DFT results

Compound, Symmetry, System, expt., Functional, Remark, Result
ZnCd2MgTe4, "P-42m, #111", -, -, r²SCAN, -, hole effective mass (harmonic mean over directions) 0.292 m₀; Voigt–Reuss–Hill shear modulus 16.30 GPa; E_Hill 43.30 GPa; C11 56.20 GPa; C12 35.29 GPa
Cu10RuCo, "Pm, #6", -, -, HSEsol, doubtful, net spin moment 0.30 μB/atom
GaZr4SiC2, "P-6m2, #187", -, -, PET-OMat-S (machine-learned potential), -, Voigt–Reuss–Hill shear modulus 77.00 GPa; E_Hill 191.8 GPa; C11 229.8 GPa; C12 83.70 GPa; C13 79.21 GPa; C33 192.9 GPa
CuSrTeF, "P4/nmm, #129", -, -, evGW@r2SCAN, -, calculated energy band gap 2.64 eV
NbTi3Li2O8, "P4332, #212", -, -, GGA-PBEsol, -, ΔHf -2.80 eV atom⁻¹
C10H10Au2Cl2N2Se2, "P-1, #2", -, -, rVV10, -, calculated minimum vertical band gap 1.703 eV
Mn2GeI6, "C2/m, #12", -, -, r²SCAN, -, electron band mass 1.22 m₀
Sn2Ag6Na, "P4/mmm, #123", -, -, GGA-PBEsol, -, ρ 8.178 g/cc; mean NN distance 2.867 Å; a-axis length 4.115 Å; cell parameter along the c axis 10.88 Å; Na-site bond length averaged over the 16 nearest neighbours 3.650 Å
MnSi, "P213, #198", using the WSi cell parameters, -, GGA-PBEsol, -, bulk modulus 57 GPa
In2CoNi2Pd, "Cmmm, #65", -, -, PBEsol+SOC, -, net spin moment 0.46 μB/atom
CS2, "Pbcn, #60", -, -, HSE06+D3, -, volume per atom 30.3 Å³/atom
B5P2AsSb2, "R3m, #160", -, -, PET-MAD-S 1.6 (machine-learned potential), -, minimum optical phonon frequency ω_min at the Γ point (imaginary modes negative) 47.87 cm⁻¹
Ni5Au3, "I-4m2, #119", ferromagnetically ordered, -, vdW-DF-C09, doubtful: it includes the strain energy of another functional's geometry, ΔHf 0.14 eV atom⁻¹
Zn2Ni3Pt3, "Pmmm, #47", -, -, r²SCAN, -, bulk modulus 206 GPa
Ni2Ca3Sr2, "C2/m, #12", -, -, HSE, -, calculated energy band gap 0.00 eV
SnFeNbLi, "F-43m, #216", +1% (001) biaxial strain, -, optB86b-vdW, -, volume per atom 14.6 Å³/atom
ZrSnSe2Te2, P2/m, -, -, LDA (VWN), -, average DOS within approximately ±0.2 eV of the Fermi level 0.460 states/eV per atom
RuW3Ni2Ag2Al8, Fmmm, -, -, r²SCAN, -, volume per atom 14.3 Å³/atom
Ir7Sn, Fm-3m, -, -, GGA-PBEsol, -, ΔHf 0.02 eV atom⁻¹
SnRh, "C2/m, #12", -, SnRh (P213): volume 16.90 Å³/atom (diffraction), PET-MAD-S 1.6 (machine-learned potential), -, volume per atom 17.3 Å³/atom
C4H8I4Sn, P-421c, -, "volume 19.25 Å³/atom (298 K, diffraction)", HSE06+D3, -, volume per atom 19.6 Å³/atom
8H-SiC, -, -1.6% (11-20) biaxial strain, "unstrained SiC (alpha, wurtzite, P63mc): hole mass 1 m_e (300 K)", mBJ, -, hole effective mass (harmonic mean over directions) 0.597 m₀
MgCdSTe, "I-4m2, #119", -, -, r²SCAN, -, volume per atom 23.4 Å³/atom
Al5CoTi2, "C2/m, #12", -, -, PET-OMat-S (machine-learned potential), -, Voigt–Reuss–Hill shear modulus 50.55 GPa; E_Hill 130.7 GPa; Voigt-Reuss-Hill Poisson ratio ν_VRH 0.293; longitudinal wave velocity of the polycrystalline aggregate 6.623 km/s; transverse acoustic velocity vT in polycrystalline form 3.585 km/s; θD from the mean sound velocity 480.0 K
Fe3CoPtNi7, Pmm2, -, -, r²SCAN, -, a-axis length 3.565 Å; b 3.607 Å; cell parameter along the c axis 10.59 Å; ρ 10.15 g/cc; mean NN distance 2.479 Å
ScTaC2, Pmmn, "-3% uniaxial strain along [100], other dimensions held", -, r²SCAN, -, calculated energy band gap 0.00 eV
TiGe2, "I4/mmm, #139", -, -, RPA@r2SCAN, -, ΔHf -0.20 eV atom⁻¹
Ag2PtSc, "P4/mmm, #123", -, -, r²SCAN, -, volume per atom 17.4 Å³/atom
SnSc4SiS2, "I-4m2, #119", -, -, r²SCAN, -, average DOS within approximately ±0.2 eV of the Fermi level 0.189 states/eV per atom; Voigt–Reuss–Hill shear modulus 49.42 GPa; E_Hill 123.6 GPa; C11 187.2 GPa; C12 30.27 GPa; C13 28.65 GPa
rock-salt CdTe, "Fm-3m, #225", -0.75% (110) biaxial strain, -, AM05, -, average DOS within approximately ±0.2 eV of the Fermi level 0.471 states/eV per atom; ⟨vF⟩ 5.963 10⁵ m/s; energy relative to the unstrained structure 0.796 meV atom⁻¹; average in-plane stress (tensile positive) -0.621 GPa
ZnO, "P3m1, #156", -, "ZnO (phase not stated): refractive index 1.99 (at 589 nm, single value)", AK13, -, E_onset (α = 10 μm⁻¹) 3.584 eV; reflectance at 589 nm 12.15 %; refractive index at 589 nm 2.040; extinction coefficient k at 589 nm 0.216; refractive index at 193 nm 1.896; extinction coefficient k at 193 nm 0.329
IrSbTe, Pmn21, -, -, GGA-PBEsol, -, reflectance at 589 nm 49.92 %; refractive index at 589 nm 5.079; extinction coefficient k at 589 nm 1.902; refractive index at 193 nm 1.520; extinction coefficient k at 193 nm 2.471